| compound | symmetry | system | functional | remark | result | measured |
|---|---|---|---|---|---|---|
| Ca-Hf-Ti-Ir compound Ca2HfTi3Ir4 | C222 | - | MACE-MPA-0 (machine-learned potential) | - | volume 20.3 Å³ per atom | - |
| Ru-Rh compound Ru9Rh | P-6m2 | - | SevenNet-0 (machine-learned potential) | - | bulk modulus 283 GPa | - |
| As3Ga2In2N | P3m1 | - | DFT-r2SCAN | - | volume 22.6 Å³ per atom | - |
| InAl3N3As | Cm | on the lattice of InAl3N3P | AM05 | - | density of states within about 0.2 eV of the Fermi level 0.136 states/eV per atom | - |
| Pb2NbO4 (lead niobium oxide) | I4/mmm | - | BEEF-vdW | - | energy of formation -1.75 eV per atom | - |
| Au2CuAlTe4 (gold copper aluminum telluride) | Aem2 | - | DFT-r2SCAN | - | density 7.221 g/cm³; mean distance to the nearest neighbour 2.613 Å; lattice constant a 8.654 Å; lattice constant b 8.626 Å; lattice constant c 12.26 Å | - |
| CoPtNi2Si4 | I4mm | +1.2% biaxial strain in the (001) plane | DFT-HSE06 | - | volume 12.0 Å³ per atom | - |
| Be2S3Te2Zn3 | R3m | - | DFT-HSE06 | - | lattice constant a 3.889 Å; lattice constant c 48.24 Å; density 4.459 g/cm³; mean distance to the nearest neighbour 2.307 Å; shortest distance from Be to its first shell of neighbours 2.074 Å; longest distance from Be to its first shell of neighbours 2.417 Å | - |
| MnWP2 (manganese tungsten phosphide) | P63/mmc | - | PBEsol+SOC | - | net moment 0.38 μB per atom | - |
| C10H6Te2 | P-1 | -3.6% biaxial strain in the (001) plane | rVV10 | - | volume 11.8 Å³ per atom | unstrained C10H6Te2 (P-1): volume 13.11 Å³/atom (298 K, diffraction) |
| O6Si2Sn | C222 | -1.2% biaxial strain in the (001) plane | CHGNet 0.3.0 (machine-learned potential) | - | volume 16.8 Å³ per atom | - |
| anatase O2Ti | - | - | DFT-PBEsol | - | energy of formation -3.16 eV per atom | formation enthalpy -941.4 kJ/mol (anatase, 298 K) |
| Ba2UMnS6 (barium uranium manganese sulfide) | Fm-3m | +0.5% uniaxial strain along [110] | TASK | - | largest spin moment on one atom 4.193 μB | - |
| WFeB2 | Pnma | - | AM05 | - | density of states within about 0.4 eV of the Fermi level 0.477 states/eV per atom | - |
| tetragonal PtS | - | +1.5% biaxial strain in the (001) plane | GFN1-xTB (tight binding) | doubtful: it relaxed to a cell whose proportions differ from the given one's by over 8% | energy relative to the unstrained cell 2.006 meV/atom; mean in-plane stress, positive in tension 1.197 GPa | - |
| Cd2MoWO8 (cadmium molybdenum tungsten oxide) | I-4 | - | TPSS | - | computed smallest direct gap 2.900 eV | - |
| C4H10Br2CuN10 | P-1 | - | HSE06+D3(BJ) | doubtful | hole mass (harmonic mean over directions) 4.864 m_e | - |
| GeO8Zr3 | I-42m | at 3 GPa | DFT-HSE06 | - | mean electron mass 1.19 electron masses | - |
| MgAg2MoSe4 (magnesium silver molybdenum selenide) | I-4 | - | DFT-HSE06 | not the ground state | elastic constant C33 57.95 GPa; elastic constant C44 16.59 GPa; largest spin moment on one atom 1.493 μB; Poisson's ratio (Hill average) 0.378; longitudinal speed of sound in a polycrystal 3.590 km/s; transverse speed of sound in a polycrystal 1.588 km/s | - |
| Ta-Fe-Zn compound TaFe4Zn | F-43m | - | DFT-HSE06 | doubtful | shear modulus (Hill average) 39.58 GPa; Young's modulus (Hill average) 107.5 GPa; elastic constant C11 139.2 GPa; elastic constant C12 120.1 GPa; elastic constant C44 91.18 GPa; Poisson's ratio (Hill average) 0.358 | - |
| NbMo5N3 (niobium molybdenum nitride) | P3m1 | - | PET-OMAD-S (machine-learned potential) | - | volume 11.9 Å³ per atom | - |
| HfPd2In | P4/mmm | +1.6% biaxial strain in the (001) plane, other dimensions held | HSEsol+SOC | - | density of states within about 0.2 eV of the Fermi level 0.357 states/eV per atom; mean Fermi velocity 5.186 10⁵ m/s; energy relative to the unstrained cell 9.096 meV/atom; mean in-plane stress, positive in tension 4.918 GPa | - |
| Ti2CoPtSi2 (titanium cobalt platinum silicide) | R3m | on the lattice of Ti2CoNiSi2 | DFT-PBEsol | - | elastic constant C33 313.0 GPa; elastic constant C44 46.02 GPa; Poisson's ratio (Hill average) 0.403; longitudinal speed of sound in a polycrystal 6.111 km/s; transverse speed of sound in a polycrystal 2.459 km/s; elastic Debye temperature 341.6 K | - |
| MgLaAlO4 (magnesium lanthanum aluminum oxide) | Aem2 | - | DFT-r2SCAN | doubtful | hole mass (harmonic mean over directions) 1.541 m_e | - |
| Rn | P63/mmc | - | r2SCAN+D3(BJ) | - | elastic constant C13 1.40 GPa; elastic constant C33 7.01 GPa; elastic constant C44 1.69 GPa; Poisson's ratio (Hill average) 0.249 | - |
| WVSe4 (tungsten vanadium selenide) | Cmm2 | - | PET-MAD-S 1.6 (machine-learned potential) | doubtful: it includes the strain energy of another functional's geometry | energy of formation -0.72 eV per atom | - |
| Fe-Al-Pb compound Fe14AlPb | Cmmm | on the lattice of Fe14AlGe | DFT-r2SCAN | doubtful | bulk modulus 192 GPa | - |
| TaTi2Si3C6 | P3m1 | - | DFT (LDA) | - | volume 11.6 Å³ per atom | - |
| Y-Ni compound Y2Ni3 | Cmce | on the lattice of Sc2Ni3 | SevenNet-0 (machine-learned potential) | - | shear modulus (Hill average) 41.13 GPa; Young's modulus (Hill average) 114.7 GPa; Poisson's ratio (Hill average) 0.394; longitudinal speed of sound in a polycrystal 5.535 km/s; transverse speed of sound in a polycrystal 2.316 km/s; elastic Debye temperature 313.9 K | - |
| Ru3Ga2B2 (ruthenium gallium boride) | Cmmm | - | DFT-HSE06 | - | energy of formation -0.36 eV per atom | - |
| Mg-Lu-Cu compound MgLuCu2 | P4/mmm | - | r2SCAN+D4 | - | volume 17.1 Å³ per atom | - |
| Ba3Ag2P4 (barium silver phosphide) | C2/m | - | PET-MAD-S 1.6 (machine-learned potential) | - | energy of formation -0.88 eV per atom | - |